Calculated properties

r2SCAN+D3(BJ) predicts that NiS2 [P-3m1] has a volume of 15.4 Å3/atom. Experimentally, NiS2 (Pa-3) has a volume of 15.24 Å³/atom (135 K, diffraction).

HSE06 gives Ti6C3S2 [C2/m] a volume of 12.9 Å3/atom.

LDA (VWN) gives TiCo [Pm-3m] (-2.4% uniaxial strain along [111]) (remark: doubtful) a magnetic moment of 0.00 μ_B/atom.

HSE06 gives La6GeTe3S2 [C2/m] (+2.4% uniaxial strain along [010], other dimensions held) a DOS near EF (about ±0.4 eV) of 0.376 states/eV per atom, an elastic strain energy of 5.815 meV atom⁻¹ and a tension-positive uniaxial stress of 2.467 GPa.